According to RPBE, KAsSe$_{2}$ (Cc, no. 9) has an energy of formation of -0.6 eV per atom.

According to HSEsol, Ba (Im-3m, no. 229) has an elastic constant C33 of 12.1 GPa, an elastic constant C44 of 10.7 GPa and an elastic constant C66 of 10.7 GPa. Experimentally, it has a C44 of 9.5 GPa (300 K, inelastic neutron scattering).